Calculated properties

LDA gives Cr2ZnN (P63/mmc, No. 194) a cell volume per atom of 10.3 Å³ per atom.
PBEsol gives SrNbSe3 (Pm-3m) a cell volume per atom of 25.4 Å³ per atom.
HSE06 predicts that CsLiCdSe2 (C2, No. 5) has a cell volume per atom of 29.0 Å³ per atom.
r2SCAN predicts that MgZn7Te8 (I-42m, No. 121) has a cell volume per atom of 29.2 Å³ per atom.
rVV10 predicts that n-butane (C4H10) (-2.4% biaxial strain in the (001) plane) (remark: doubtful: two programs disagree under rVV10) has a cell volume per atom of 7.0 Å³ per atom.
HSE06 predicts that Re2AlGaSi2 (P21/m, No. 11) has a cell volume per atom of 13.4 Å³ per atom.
r2SCAN predicts that W5MoNi2 (P-4m2, No. 115) has a cell volume per atom of 14.5 Å³ per atom.
PET-OMAD-S (machine-learned potential) predicts that ZrPt2In (Pm-3m) has a cell volume per atom of 18.1 Å³ per atom.
MACE-MPA-0 (machine-learned potential) gives Fe2GaSi (P4/mmm, No. 123) a cell volume per atom of 11.2 Å³ per atom.
rev-vdW-DF2 predicts that GeSeS (P-4m2) has a cell volume per atom of 23.9 Å³ per atom.
PBEsol predicts that Sr2Cu2O5 (Pbam, No. 55) (+2.4% uniaxial strain along [100]) has a cell volume per atom of 12.2 Å³ per atom.
GAM predicts that Ta4VW (Pmma, No. 51) has a cell volume per atom of 17.1 Å³ per atom.
r2SCAN predicts that NaC9H7O7 (P-1, No. 2) has a cell volume per atom of 10.0 Å³ per atom. In the lab, it shows a volume of 10.08 Å³/atom (296 K, diffraction).
MACE-MPA-0 (machine-learned potential) gives Cu4ZrSnSe6 (Cm, No. 8) a cell volume per atom of 23.9 Å³ per atom.
rev-vdW-DF2 gives HfZrPtTe6 (P3m1, No. 156) a cell volume per atom of 28.5 Å³ per atom.
r2SCAN+rVV10+SOC gives C2H6Br5SeTa (Cmc21, No. 36) a cell volume per atom of 19.6 Å³ per atom.
vdW-DF3-opt2 predicts that Ca3MgO12 (C2, No. 5) has a cell volume per atom of 11.4 Å³ per atom.
r2SCAN gives In2ZnN (Cmcm) (+3% uniaxial strain along [100]) a cell volume per atom of 17.2 Å³ per atom.
r2SCAN+SOC predicts that Cu3Ga (Fm-3m, No. 225) has a cell volume per atom of 12.2 Å³ per atom.
PET-OMAD-S (machine-learned potential) gives SnGe4S3Te2 (R3m, No. 160) a cell volume per atom of 22.9 Å³ per atom.
rev-vdW-DF2 predicts that WHf2S4Se2 (P3m1, No. 156) has a cell volume per atom of 22.0 Å³ per atom.
PBEsol gives Fe3Pt2 (P-3m1, No. 164) a cell volume per atom of 15.1 Å³ per atom.
r2SCAN+D3(BJ) gives ZrICl (P-1, No. 2) a cell volume per atom of 27.5 Å³ per atom.
CHGNet 0.3.0 (machine-learned potential) gives anti-CdI2-type Ti2O (P-3m1) (-2% uniaxial strain along [1-100]) a cell volume per atom of 12.5 Å³ per atom.
PBEsol gives WNi2 (Cmcm) a cell volume per atom of 12.0 Å³ per atom.
PBEsol gives BaSiP2O8 (C2/m, No. 12) (-0.8% biaxial strain in the (001) plane) a cell volume per atom of 12.3 Å³ per atom.
PET-OMat-S (machine-learned potential) gives Y2MnS4 (Fd-3m) a cell volume per atom of 24.3 Å³ per atom.
r2SCAN gives Ge3Si4C5 (P3m1, No. 156) a cell volume per atom of 12.7 Å³ per atom.
HISS predicts that BaSr2Li4 (Immm, No. 71) (remark: doubtful: it relaxed to a cell whose proportions differ from the given one's by over 8%) has a cell volume per atom of 40.3 Å³ per atom.
HSE06 gives Zr3TiC2Pb2 (P3m1, No. 156) a cell volume per atom of 17.6 Å³ per atom.
r2SCAN gives Ca2TiO4 (I4/mmm) a cell volume per atom of 12.5 Å³ per atom.
r2SCAN predicts that zirconium monosulfide (ZrS) (P4/nmm, No. 129) has a cell volume per atom of 18.0 Å³ per atom. In the lab, ZrS (P4/nmm) shows a volume of 19.88 Å³/atom (diffraction).